First-principles data

formula; space group; case; lab value; method; remark; result
Al8CuRu3; C2/m, monoclinic; -; -; MS-PBEl; -; D(E) averaged from about 0.4 eV below to about 0.4 eV above E_F 0.238 states/eV per atom
Al4Mo; Cm, monoclinic; substitutional Fe on the Al site (site 2 of 7), on 1 of 24 sublattice sites; -; HSE06; -; "D(E) averaged from about 0.4 eV below to about 0.4 eV above E_F 0.241 states/eV per atom; spin polarization near the Fermi level 14.51 %; M_tot per cell 3.784 Bohr magnetons; largest atomic spin magnetic moment 3.439 Bohr magnetons"
Cu3Ti2; I4/mmm, tetragonal; -; -; PBEsol; -; "D(E) averaged from about 0.4 eV below to about 0.4 eV above E_F 0.882 states/eV per atom; spin polarization near the Fermi level 1.47 %; largest atomic spin magnetic moment 0.252 Bohr magnetons"
Al2ZnNi2; P4/mbm, tetragonal; substitutional Li on the Zn site, with 25% lithium; -; LDA; -; D(E) averaged from about 0.4 eV below to about 0.4 eV above E_F 0.307 states/eV per atom
CuNi; P63/mmc, hexagonal; neutral vacancy on the Cu sublattice, 36-atom simulation cell; -; HSE06; doubtful: the cells may be in different spin or electronic states, so their differences needn't come from the stated change; D(E) averaged from about 0.4 eV below to about 0.4 eV above E_F 0.409 states/eV per atom
Al2Hg2Au3AgSc8; Cm, monoclinic; -; -; HSE12; -; D(E) averaged from about 0.4 eV below to about 0.4 eV above E_F 0.454 states/eV per atom
Ca3AuIn3Ge2; P31m; -; -; PBEsol; -; D(E) averaged from about 0.4 eV below to about 0.4 eV above E_F 0.226 states/eV per atom
ordered Zr0.5Ti0.5PtSi; Pmc21, orthorhombic; substitutional Zn on the Pt site (next to 2 Pt, 4 Si, 4 Ti and 2 Zr), on 1 of 8 sublattice sites; -; HISS; -; D(E) averaged from about 0.4 eV below to about 0.4 eV above E_F 0.280 states/eV per atom
VTi2Si3; Amm2, orthorhombic; -; -; PBEsol; -; D(E) averaged from about 0.4 eV below to about 0.4 eV above E_F 0.680 states/eV per atom
Pd2CeGe2; I4/mmm, tetragonal; -; ordered moment = 0.85 μB (for Ce, at 1.8 K, by neutron diffraction, on a polycrystal); HSE06; -; "D(E) averaged from about 0.4 eV below to about 0.4 eV above E_F 0.416 states/eV per atom; spin polarization near the Fermi level 0.15 %; largest atomic spin magnetic moment 0.959 Bohr magnetons"
Ga3Pt4MgSr2; P-4m2, tetragonal; neutral Pt antisite on the Ga site (8-fold site), 40-atom simulation cell; -; rMS-RPBEl; -; D(E) averaged from about 0.4 eV below to about 0.4 eV above E_F 0.439 states/eV per atom
CsCl-type cobalt aluminide; -; substitutional As on the Al site, with 25% arsenic; -; HSE06; -; "D(E) averaged from about 0.4 eV below to about 0.4 eV above E_F 0.194 states/eV per atom; spin polarization near the Fermi level 7.36 %; M_tot per cell 3.034 Bohr magnetons; largest atomic spin magnetic moment 0.940 Bohr magnetons"
Ba2CuZnO4; P4/mmm; Li substituting for Cu, 1 in 4; -; r2SCAN; -; D(E) averaged from about 0.4 eV below to about 0.4 eV above E_F 0.067 states/eV per atom
YZr2Cu9; R-3m; neutral Zr-on-Cu antisite (site 1 of 3), 36-atom cell; -; PBEsol; -; D(E) averaged from about 0.4 eV below to about 0.4 eV above E_F 0.820 states/eV per atom
AlTi2BaO6; Cm, monoclinic; -; -; PBEsol; doubtful: the moment doesn't fit the electron count, so bands are partly filled on this k-mesh; "D(E) averaged from about 0.4 eV below to about 0.4 eV above E_F 0.366 states/eV per atom; spin polarization near the Fermi level 52.67 %; largest atomic spin magnetic moment 0.431 Bohr magnetons"
ZnBa2Si3; Fmmm, orthorhombic; substitutional Al on the Zn site, on 1 of 4 sublattice sites; -; r2SCAN-L; -; D(E) averaged from about 0.4 eV below to about 0.4 eV above E_F 0.420 states/eV per atom
Pd2CaP2; P2/m, monoclinic; neutral P antisite on the Pd site (site 2 of 2), 30-atom simulation cell; -; r2SCAN; -; D(E) averaged from about 0.4 eV below to about 0.4 eV above E_F 0.328 states/eV per atom
Nb2ZrCN2; P-3m1, trigonal; -; -; mBEEF; -; D(E) averaged from about 0.4 eV below to about 0.4 eV above E_F 0.376 states/eV per atom
PbPdYb; P-62m, hexagonal; -; -; HSE12s; -; D(E) averaged from about 0.4 eV below to about 0.4 eV above E_F 0.377 states/eV per atom
IrTiSi; Pnma, orthorhombic; substitutional W on the Ti site, on 1 of 8 sublattice sites; -; r2SCAN; -; D(E) averaged from about 0.4 eV below to about 0.4 eV above E_F 0.537 states/eV per atom
InRh4Sr2As3; C222, orthorhombic; substitutional Pt on the Rh site (site 2 of 3), on 1 of 12 sublattice sites; -; r2SCAN; -; D(E) averaged from about 0.4 eV below to about 0.4 eV above E_F 0.589 states/eV per atom
ZnCuPt2; P4/mmm, tetragonal; -; -; PBEsol; -; D(E) averaged from about 0.4 eV below to about 0.4 eV above E_F 0.582 states/eV per atom
B2 AlPd; Pm-3m, cubic; substitutional Ga on the Pd site, with 25% gallium; -; LDA; -; D(E) averaged from about 0.4 eV below to about 0.4 eV above E_F 0.276 states/eV per atom
Ti2Cr2GaS8; Imm2; Se substituting for S (next to 2 Cr, 1 Ga and 1 Ti), 1 in 16; -; HSE06; -; "D(E) averaged from about 0.4 eV below to about 0.4 eV above E_F 0.020 states/eV per atom; spin polarization near the Fermi level 92.52 %; M_tot per cell 14 Bohr magnetons; largest atomic spin magnetic moment 2.916 Bohr magnetons"
Co2CsSe2; I4/mmm, tetragonal; substitutional I on the Se site, on 1 of 10 sublattice sites; -; PBEsol; -; "D(E) averaged from about 0.4 eV below to about 0.4 eV above E_F 0.852 states/eV per atom; spin polarization near the Fermi level 14.20 %; M_tot per cell 9.521 Bohr magnetons; largest atomic spin magnetic moment 1.098 Bohr magnetons"
Ni4PtIr3Si8; Pm, monoclinic; neutral Ni self-interstitial, 32-atom simulation cell; -; HSE06; -; D(E) averaged from about 0.4 eV below to about 0.4 eV above E_F 0.172 states/eV per atom
La4Ni3O8; I4/mmm; Zn substituting for Ni (site 1 of 2), 1 in 6; -; HSE06; -; "D(E) averaged from about 0.4 eV below to about 0.4 eV above E_F 0.051 states/eV per atom; spin polarization near the Fermi level 52.81 %; M_tot per cell 4 Bohr magnetons; largest atomic spin magnetic moment 0.979 Bohr magnetons"
Pt4Y2Sr3; C2/m, monoclinic; -; -; r2SCAN; -; D(E) averaged from about 0.4 eV below to about 0.4 eV above E_F 0.542 states/eV per atom
AlCo2Hf; Fm-3m, cubic; neutral Co antisite on the Al site, 32-atom simulation cell; -; PBEsol; -; "D(E) averaged from about 0.4 eV below to about 0.4 eV above E_F 0.667 states/eV per atom; spin polarization near the Fermi level 8.11 %; M_tot per cell 9.709 Bohr magnetons; largest atomic spin magnetic moment 1.661 Bohr magnetons"
Co5Ge3; P63/mcm; Zn substituting for Ge, 1 in 12; -; PBEsol; -; "D(E) averaged from about 0.4 eV below to about 0.4 eV above E_F 1.004 states/eV per atom; spin polarization near the Fermi level -52.01 %; M_tot per cell 14.49 Bohr magnetons; largest atomic spin magnetic moment 1.221 Bohr magnetons"
Pt3Mo; P63/mmc, hexagonal; -; -; r2SCAN; -; "D(E) averaged from about 0.4 eV below to about 0.4 eV above E_F 0.733 states/eV per atom; G_Hill 106.0 GPa; Hill-averaged Young's modulus 283.0 GPa; stiffness matrix element C11 452.6 GPa; stiffness matrix element C12 224.3 GPa; stiffness matrix element C13 186.5 GPa"
SnIr; P-3m1, trigonal; substitutional Sb on the Sn site, on 1 of 18 sublattice sites; -; PBEsol; -; D(E) averaged from about 0.4 eV below to about 0.4 eV above E_F 0.435 states/eV per atom